Simulation summary

MnO in Pm by r2SCAN+U → calculated direct band gap 0.50 eV
orthorhombic Ti$_2$SiO$_6$ in C222 by HSE06 → calculated direct band gap 5.39 eV, ρ 2.32 g/cm3, signed distance to the hull of all other phases (positive above) 56 meV atom⁻¹
orthorhombic ordered RaZr$_{0.5}$Ti$_{0.5}$O$_3$ in Amm2 by r2SCANh → calculated direct band gap 4.50 eV, ρ 7.84 g/cm3
rhombohedral calcium magnesium molybdenum oxide Ca$_2$MgMoO$_6$ in R3 by r2SCAN → calculated direct band gap 2.91 eV
MnFe2TeSe3 in P1 by HSE06 → calculated direct band gap 1.70 eV
CsSrBi in P4/nmm by HSEsol → calculated direct band gap 1.41 eV, ρ 4.89 g/cm3, signed distance to the hull of all other phases (positive above) -56 meV atom⁻¹
Y3Au3Bi4 in I-43d by HSE06 → calculated direct band gap 0.88 eV
orthorhombic lithium chromium oxide Li$_2$CrO$_3$ in Fddd by HSE06 → calculated direct band gap 2.57 eV
monoclinic Ba$_2$GeSe$_4$ in P2$_1$/m by HSE06 → calculated direct band gap 2.41 eV
monoclinic Cs$_2$SiSe$_3$ in C2/m by HSE06 → calculated direct band gap 3.23 eV
Ba3Ho4O9 in R32 by HSE06 (remark: 4f levels left out) → calculated direct band gap 4.81 eV
orthorhombic sodium gold arsenide Na$_2$AuAs in Cmcm by HSE06 → calculated direct band gap 0.79 eV
monoclinic CsOs(PO$_4$)$_2$ in C2/m by r2SCAN → calculated direct band gap 1.21 eV
Li4GeS4 in P42/nmc by r2SCAN → calculated direct band gap 3.62 eV; vs observed: Li4GeS4 (orthorhombic, Pnma): band gap = 4.13 eV
B2 RbBr by r2SCAN0 → calculated direct band gap 6.58 eV, ρ 3.94 g/cm3, signed distance to the hull of all other phases (positive above) 24 meV atom⁻¹; vs observed: RbBr (Fm-3m): density = 3.36 g/cm³; RbBr (NaCl structure, Fm-3m): band gap = 7.2 eV
monoclinic KSbP$_2$S$_6$ in P2$_1$ by PBE → calculated direct band gap 2.28 eV; vs observed: optical gap = 2.9 eV (give or take 0.1, at room temperature, by diffuse reflectance, on a powder)
tetragonal BaAgTeF in P4/nmm by r2SCAN+rVV10 → calculated direct band gap 2.09 eV
tetragonal zinc titanium nitride ZnTiN$_2$ in I-42d by HSE06 → calculated direct band gap 3.70 eV
Na2PtO3 in Fddd by HSE06 → calculated direct band gap 3.36 eV
monoclinic lutetium mercury fluoride Lu$_2$HgF$_8$ in Cm by HSE06 → calculated direct band gap 5.57 eV
orthorhombic lithium gold arsenide Li$_5$AuAs$_2$ in Pmma by HSE06 → calculated direct band gap 1.11 eV
BaSb2O6 in P-31m by HSE06 → calculated direct band gap 4.90 eV
anti-Ruddlesden-Popper Sr$_4$Sb$_2$O by HSE06 → calculated direct band gap 1.71 eV
orthorhombic silver copper niobium selenide Ag$_2$CuNbSe$_4$ in I222 by r2SCAN → calculated direct band gap 1.59 eV